formula; symmetry; method; result; experiment
RbBi2NbSe6; C2/m; DFT-PBEsol; "density 5.992 g/cc; average nearest-neighbor distance ⟨dNN⟩ 2.670 Å; lattice parameter a 16.11 Å; lattice parameter b 7.046 Å; cell length c 11.13 Å; lattice parameter β (conventional cell) 110.1 °"; -
Ti6Al2O; Fm-3m; DFT-r2SCAN; "density 4.380 g/cc; average nearest-neighbor distance ⟨dNN⟩ 2.286 Å; lattice parameter a 8.151 Å; mean Al-site bond distance (CN = 12) 2.883 Å"; -
Sn2Pb2HgS5; Cm; DFT-PBEsol; "density 7.008 g/cc; average nearest-neighbor distance ⟨dNN⟩ 2.778 Å; lattice parameter a 13.53 Å; lattice parameter b 4.043 Å; cell length c 9.880 Å; lattice parameter β (conventional cell) 117.4 °"; -
Bi7SbSe12; Pm; r2SCAN+D3(BJ); "density 7.431 g/cc; average nearest-neighbor distance ⟨dNN⟩ 2.760 Å; lattice parameter a 11.55 Å; lattice parameter b 4.104 Å; cell length c 11.94 Å; lattice parameter β (conventional cell) 90.30 °"; -
PtAg5; C2/m; DFT-r2SCAN; "density 12.06 g/cc; lattice parameter b 2.870 Å; lattice parameter β (conventional cell) 115.3 °"; -
Nb4Mo3Ir2; P-3m1; DFT-r2SCAN; "density 11.83 g/cc; average nearest-neighbor distance ⟨dNN⟩ 2.752 Å; lattice parameter a 4.517 Å; cell length c 8.296 Å; mean Ir-site bond distance (CN = 8) 2.769 Å"; -
fergusonite YNbO4; C2/c; DFT-PBEsol; "density 5.632 g/cc; average nearest-neighbor distance ⟨dNN⟩ 1.951 Å; lattice parameter a 6.998 Å; lattice parameter b 10.91 Å; cell length c 5.057 Å; lattice parameter β (conventional cell) 131.3 °"; density 5.57 g/cm³ (β-fergusonite, calculated from cell), a = 7.645, b = 10.999, c = 5.317 Å (structure refinement by Weitzel & Schröcke, on the paper's own axes)
ZrTaFe3Co; R3m; DFT-PBEsol; "density 10.67 g/cc; average nearest-neighbor distance ⟨dNN⟩ 2.512 Å; lattice parameter a 4.743 Å; cell length c 11.95 Å; mean Ta-site bond distance (CN = 16) 2.838 Å"; -